crystal, space group, system, method, remark, result, lab value
W2CuPt, Pmmm, -, optB88-vdW, -, formation energy 0.07 eV/atom, -
ZnHfN2, P3m1, at 5 GPa, PBEsol on HSE06 bands + spin-orbit coupling, -, electron mobility at 300 K (mean over directions) 25.29 cm²/(V s); electron mobility at 300 K (in the basal plane) 31.59 cm²/(V s); electron mobility at 300 K (along c) 12.70 cm²/(V s); hole mobility at 300 K (mean over directions) 139.8 cm²/(V s); hole mobility at 300 K (in the basal plane) 174.0 cm²/(V s); hole mobility at 300 K (along c) 71.50 cm²/(V s), -
rutile GeO2, P42/mnm, +1.8% shear strain between [001] and [100], GLLB-SC, doubtful: the cell may not be fully relaxed, theoretical band gap 3.66 eV, "unstrained GeO2 (rutile, P42/mnm): band gap = 4.68 eV (10 K, optical absorption)"
Mg4SSe3, Pm-3m, at 12 GPa, rMGGAC, -, theoretical band gap 3.29 eV, -
W4Nb3, R3m, -, GGA-PBEsol, -, lowest optical phonon at the zone centre (negative if imaginary) 134.7 cm⁻¹; resistivity from phonons at 300 K (in the basal plane) 4.926 μΩ cm; resistivity from phonons at 300 K (along c) 5.181 μΩ cm; electron-phonon coupling constant λ 0.227; electrons' mean free path at 300 K 17.96 nm, -
Ti2FeB6, R-3m, -, PET-OMat-S (machine-learned potential), -, shear modulus (Hill average) 186.4 GPa; Young's modulus (Hill average) 444.1 GPa; elastic constant C11 551.5 GPa; elastic constant C12 121.0 GPa; elastic constant C13 107.4 GPa; elastic constant C33 407.0 GPa, -
LaVO4, P4/nbm, 1.5 GPa, HSE, doubtful: it includes the strain energy of another functional's geometry, enthalpy relative to the I41/amd structure 77.89 meV/atom, -
TaWMo4, Cmmm, ε_biax = -3% in the (010) plane, AM05, -, "density of states within about 0.2 eV of the Fermi level 0.470 states/eV per atom; energy relative to the unstrained cell 51.47 meV/atom; mean in-plane stress, positive in tension -17.90 GPa", -
Au4Cu, I4/mmm, -, r2SCAN+D4+SOC, -, volume 16.0 Å³/atom, -
LaCuAl, P-62m, -, WC, doubtful: it includes the strain energy of another functional's geometry, formation energy -0.37 eV/atom, -
V2In, I4/mmm, -, r2SCAN+D3(BJ), -, "density of states within about 0.2 eV of the Fermi level 0.629 states/eV per atom; mean Fermi velocity 3.842 10⁵ m/s; Drude plasma energy (mean over directions) 4.244 eV; Drude plasma energy (in the basal plane) 4.961 eV; resistivity times mean free path, ρλ (mean over directions) 11.95 10⁻¹⁶ Ω m²; resistivity times mean free path, ρλ (in the basal plane) 8.709 10⁻¹⁶ Ω m²", -
Ti2FeCoAl8, I4/mmm, with the lattice vectors of Mn2FeCoAl8, HISS, -, theoretical band gap 0.00 eV, -
SrRuIrSe6, P312, -, PBEsol+SOC, -, density of states within about 0.2 eV of the Fermi level 0.474 states/eV per atom, -
Sb2SO6, C2/c, -, GGA-PBEsol, -, bulk modulus 36 GPa, -
TaAg2, Cmcm, -, EAM (force field), without LO-TO splitting, highest zone-center phonon 175 cm-1, -
Sn2Ge5C, Cmm2, -0.8% biaxial strain in the (100) plane, r²SCAN, -, lowest optical phonon at the zone centre (negative if imaginary) 68.43 cm⁻¹, -
SrPbTeO6, P312, +4.5% shear deformation between [0001] and [11-20], r²SCAN, without LO-TO splitting, highest zone-center phonon 677 cm-1, -
MgSn2P2, Cmc21, -, MACE-MPA-0 (machine-learned potential), -, lowest optical phonon at the zone centre (negative if imaginary) 40.46 cm⁻¹, -
Zr2SnS2Se4, P3m1, uniaxial strain ε = -1.2% along [11-20], LDA, -, "energy relative to the unstrained cell 1.269 meV/atom; uniaxial stress, positive in tension -1.371 GPa", -
TaCoGe, P4/nmm, uniaxial strain ε = -0.75% along [001], r²SCAN, -, lattice constant a 3.684 Å; lattice constant c 6.157 Å; density 12.42 g/cm³; mean distance to the nearest neighbour 2.462 Å; shortest distance from Ta to its first shell of neighbours 2.635 Å; longest distance from Ta to its first shell of neighbours 2.735 Å, -
AgCuF6, P312, -, HISS, -, magnetic moment 0.00 μB/atom, -
LaGaOS2, Pca2_1, -, HSE, -, formation energy -2.08 eV/atom, -
zinc-blende BP, F-43m, -1.6% uniaxial strain along [001], r²SCAN, -, volume 11.5 Å³/atom, unstrained BP (F-43m): volume = 11.68 Å³/atom (diffraction)
Mn2PdGe, P4/mmm, -, WC, doubtful: the result may owe much to the strain of another method's geometry, density of states within about 0.2 eV of the Fermi level 1.014 states/eV per atom; mean Fermi velocity 2.207 10⁵ m/s; spin polarisation near the Fermi level -53.30 %; largest spin moment on one atom 3.272 μB, -